Compound & Space group & System & Method & Result & experimental value \\
\hline
Al$_3$Pt$_3$RhSi & R3 & - & r²SCAN & density 11.72 g/cm³; energy above competing phases 67 meV/atom; cohesive energy 5.72 eV/atom; states at Fermi level 0.11 per eV per atom & - \\
O$_4$Rh$_2$Sr & Pmmn & - & r²SCAN & magnetic moment 0.00 μB per atom & - \\
Ca$_2$Ir & I4/mcm & - & r2SCAN+rVV10 & volume 24.8 Å³ per atom & - \\
I$_3$Li & P$\bar{6}$2c & - & r2SCAN+D4, from the optical spectrum & plasma energy of the free electrons 4.99 eV & - \\
Cs$_2$F$_6$RbY & Fm$\bar{3}$m & - & r²SCAN & density 4.09 g/cm³; energy above competing phases 11 meV/atom; cohesive energy 4.72 eV/atom & - \\
La$_4$O$_4$Se$_3$ & Amm2 & temperature: 300 & PBEsol & lattice thermal conductivity in its best direction at 300 K by the Boltzmann equation in PBEsol 5.98 W/(m K); lattice thermal conductivity in PBEsol at 300 K in the worst direction 2.53 W/(m K); ratio of the lattice thermal conductivity in PBEsol at 300 K in the best direction to that in the worst 2.4; mean lattice thermal conductivity with one isotope of each element at 300 K by the Boltzmann equation in PBEsol 4.46 W/(m K); mean width of the phonons, as a share of their frequency, at 300 K by the Boltzmann equation in PBEsol 1.7 %; free path beyond which half of the heat is carried at 300 K by the Boltzmann equation in PBEsol 20.2 nm & - \\
HI$_2$Y & P6$_3$/mmc & - & HSE06 & theoretical least direct gap 3.91 eV & - \\
In$_5$La$_3$Pd & P$\bar{6}$2m & - & PBEsol & phonon-limited resistivity at 300 K along the best direction 62.96 μΩ cm; ratio of the highest to the lowest resistivity by direction 1.06; phonon-limited resistivity at 77 K by Ziman's formula 12.88 μΩ cm; rise of the phonon-limited resistivity with temperature at 300 K 0.347 % per K; Drude lifetime of the electrons at 300 K 17.8 fs; plasma energy in PBEsol 2.05 eV & - \\
chalcopyrite MgSiAs2 & I-42d & - & r2SCAN+rVV10 & static dielectric constant 10.8 & - \\
AlC$_2$Zr$_3$ MAX phase & P6$_3$/mmc & - & r²SCAN & formation energy -0.85 eV per atom & - \\
BeClI & P4$_2$/nmc & carriers: holes & a model fitted to full electron-phonon transport (PBEsol, on bands fitted to HSE06's, with spin-orbit coupling) & best power factor with holes, as a mean over directions, by a model fitted to full matrix elements 6.9 μW/(cm K²) & - \\
BrCaSb & P4/nmm & - & r2SCAN+rVV10 & width of the hyperbolic range of photon energy 2.15 eV; chroma C* 29; lightness L* 79; redness a* 1; yellowness b* 29; least plasma energy over polarisations 0.21 eV & - \\
AlKSi & P6$_3$/mmc & - & r2SCAN+rVV10 & formation energy -0.10 eV per atom & - \\
Na2WO4 & Fd-3m & - & r2SCAN+rVV10 & volume 13.2 Å³ per atom & volume = 13.59 Å³/atom (298 K, diffraction) \\
CdGaAsS & R3m & - & an independent-particle absorption spectrum (r2SCAN, shifted to HSE06's gap) & photon energy at which absorption reaches 1 per μm 1.45 eV; electronic permittivity by independent particles 7.90; spread of the onset of absorption between polarisations 0.43 eV; theoretical height of the onset of absorption above the band gap 0.05 eV & - \\
LiPd$_2$Sr$_2$ & Immm & - & r²SCAN & formation energy -0.51 eV per atom & - \\
InI3 & R-3 & - & r2SCAN+rVV10 & magnetic moment 0.00 μB per atom & - \\
perovskite-type BInSc$_3$ & - & - & r²SCAN & spin polarisation of the current, negative for the minority spin 0.0 % & - \\
N$_2$TiZn & P$\bar{4}$m2 & temperature: 300 & Boltzmann equation in r2SCAN & mean lattice thermal conductivity in r2SCAN at 300 K 39.3 W/(m K) & - \\
WPtIn4 & F222 & - & r2SCAN+rVV10 & density 12.07 g/cm³; energy above competing phases 408 meV/atom; cohesive energy 4.07 eV/atom & - \\
Cs2CuSbCl6 & Fm-3m & - & r2SCAN+rVV10 with independent particles and HSE06's gap, at long wavelengths & long-wave birefringence by independent particles 0.000; long-wave refractive index by independent particles 2.25 & - \\
Be$_2$Br$_2$I$_4$Zn & P4$_2$/m & - & G0W0 with spin-orbit coupling & theoretical band gap 5.42 eV & - \\
CO$_4$Sr$_2$ & Amm2 & - & LDA & magnetic moment 0.00 μB per atom & - \\
I$_2$PbY$_2$ & P$\bar{3}$m1 & - & r2SCAN+rVV10 & magnetic moment 0.00 μB per atom & - \\
In$_2$Se$_3$ & C2/m & - & HSE06 & theoretical least direct gap 1.48 eV & In2Se3 (phase not stated): smallest direct gap = 1.42 eV (direct) \\
F$_6$GeLi$_2$ & P321 & - & r²SCAN & volume 10.3 Å³ per atom & volume = 10.48 Å³/atom (diffraction) \\
NaS$_2$Sc & R$\bar{3}$m & start: r²SCAN & GW (G0W0@r2SCAN) & theoretical band gap 3.41 eV & - \\
InPS4 & I-4 & - & r²SCAN & density-of-states mass of the electrons 0.63 mₑ; electron mass in the lightest direction 0.56 mₑ; electron mass in the heaviest direction 0.65 mₑ; electrons' distance to the next band at their edge 0.66 eV; density-of-states mass of the holes 1.66 mₑ; hole mass in the lightest direction 0.82 mₑ & - \\
Pt$_6$ScV & Fm$\bar{3}$m & - & r²SCAN & share of sunlight that a flat surface absorbs 39 %; plasmonic quality −ε1/ε2 at 633 nm 0.00; reflectance at 633 nm 57 %; transmittance of daylight through a film 10 nm thick 13 % & - \\
La$_6$SbSn & Fm$\bar{3}$m & - & PBE & density 7.01 g/cm³; energy above competing phases 27 meV/atom; cohesive energy 4.46 eV/atom; states at Fermi level 1.32 per eV per atom & - \\
hexagonal Cl$_3$La & - & - & HSE06 & theoretical least direct gap 5.81 eV; density 3.77 g/cm³ & optical gap = 6.53 eV (10 K, luminescence excitation spectrum), density = 3.8 g/cm³ \\
BaHf$_2$Se$_4$ & C2/m & - & r2SCAN+rVV10 & theoretical band gap 0.00 eV & - \\